Simulation summary

crystal & space group & case & method & remark & result & lab value \\
\hline
Na2S & Pnma & - & PBE & doubtful: it includes the strain energy of another functional's geometry & ΔE relative to Fm3̄m 38.26 meV atom⁻¹ & - \\
Mn3Fe3Co2 & P-4m2 & - & LDA & - & electronic density of states near the Fermi level (within about 0.2 eV) 1.213 states/eV per atom; spin polarisation near the Fermi level 37.61 %; largest on-site spin moment 2.361 μ_B & - \\
LiNbS2 & P3m1 & - & PBEsol & - & enthalpy of formation -1.21 eV atom⁻¹ & - \\
AuCoSn₂ & P3m1 & - & PBEsol & - & average volume per atom 19.1 A^3/atom & - \\
h-BN & P63/mmc & +2% biaxial strain in the (0001) plane & rev-vdW-DF2 & - & average volume per atom 9.3 A^3/atom & unstrained BN (P63/mmc): volume = 9.04 Å³/atom (diffraction) \\
Nb₂CS & P6₃/mmc & in the unit cell of Zr₂CS & r²SCAN & - & theoretical bandgap 0.00 eV & unstrained Nb2CS (P63/mmc): band gap = 0 eV (a metal, no gap) \\
Ta₅As₄ & I4/m & in the unit cell of Mo₅As₄ & SCAN & - & electronic density of states near the Fermi level (within about 0.2 eV) 0.278 states/eV per atom & - \\
TiZrO₄ & Pmn2₁ & - & SevenNet-l3i5 (machine-learned potential) & - & average volume per atom 12.0 A^3/atom & - \\